Simulation summary

Task: estimate the HSE06@PBE result for a two-dimensional crystal of MoSeTe (Cm) (number of layers: 1) (remark: doubtful).
Answer: ionisation energy 4.87 eV

Q: What does PBEsol give for a neutral H interstitial defect in 4H-germanium (32-atom supercell, referenced to the pure elements) (remark: doubtful: it includes the strain energy of another functional's geometry)?
A: The ΔE_f is 1.08 eV.

Q: What does r²SCAN give for the (111) L12 Pd3Sn surface (Pm-3m) (slab thickness = 9.3 Å)?
A: The WF is 4.75 eV.

Task: estimate the PBEsol result for the (010) Ta2AsP surface (Imm2) (slab thickness = 6.8 Å).
Answer: surface formation energy 2.75 J m-2

Task: estimate the PBEsol result for a neutral Ge vacancy in ZrGeO4 (I41/a) (24-atom cell) (remark: doubtful).
Answer: total magnetization of the cell 4 μB and max. atomic spin moment m_s 0.584 μB

Q: What does PET-MAD-S 1.6+D3(BJ) (machine-learned potential) give for HfSiS (P4/nmm)?
A: The V/N is 16.3 A^3/atom.
Experimentally, it has a volume of 16.52 Å³/atom (diffraction).

Task: estimate the PBE result for the (101) surface of TiV4Si3 (I4/mcm) (6.3 Å film).
Answer: surface formation energy 2.09 J m-2

Task: estimate the rev-vdW-DF2 result for tetragonal strontium titanium oxide (I4/mcm).
Answer: V/N 12.1 A^3/atom
Experimentally, SrTiO3 (I4/mcm) has a volume of 11.84 Å³/atom (diffraction).

Task: estimate the PBE+D3 result for Al3PAs2 (I-4m2).
Answer: hole eff. mass (directional harmonic avg.) 0.275 m_0

Q: What does PBE0 give for MgCdSe2 (I-42d)?
A: The calculated max. energy gap near E_F is 3.304 eV and the calculated energy gap between occupied and unoccupied states is 3.304 eV.

Q: What does r2SCAN+D3(BJ) give for N substituting for O (site 5 of 5) in Ba2TiSnO6 (Pmm2) (1 in 24) (remark: doubtful)?
A: The calculated max. energy gap near E_F is 1.081 eV.

Task: estimate the LDA result for a neutral F interstitial in RbBiF6 (R-3) (under +2% of biaxial strain in the (0001) plane, 24-atom cell, from the pure elements) (remark: doubtful: it includes the strain energy of another functional's geometry).
Answer: ΔE_f 0.55 eV